DFT results

Formula; Space group; Case; Functional; Remark; ω_max(Γ) [1/cm]; lab value
ZnSe (zinc selenide); -; (111) plane strained biaxially by -2%; DFT (PBEsol); without LO-TO splitting; 220; unstrained ZnSe (zinc blende, F-43m): highest zone-centre phonon 205 cm⁻¹ (powder, 300 K, Raman scattering)
trigonal TaMoN; P3m1, No. 156; -; PET-OMat-S (machine-learned potential); without LO-TO splitting; 476; -
rock-salt tantalum carbide; Fm-3m, No. 225; under biaxial strain of +1.6% in the (001) plane, other dimensions fixed; DFT (LDA); without LO-TO splitting; 572; -
tetragonal Ti₂RuCu; P4/mmm, No. 123; -; DFT (r2SCAN); without LO-TO splitting; 325; -
AgIn; P-3m1; -; DFT (PBEsol); without LO-TO splitting; 161; -
rhombohedral CdCl₂ (cadmium chloride); R-3m, No. 166; +2.4% [11-20] uniaxial strain, lateral dimensions fixed; PBE+D4; without LO-TO splitting; 215; -
tetragonal TiTaW₂; P4mm, No. 99; -; DFT (PBEsol); without LO-TO splitting; 280; -
tetragonal Pt₂Si (diplatinum silicide); I4/mmm, No. 139; -; SevenNet-l3i5 (machine-learned potential); "doubtful: this method may have relaxed the cell to another structure than the given one; without LO-TO splitting"; 280; -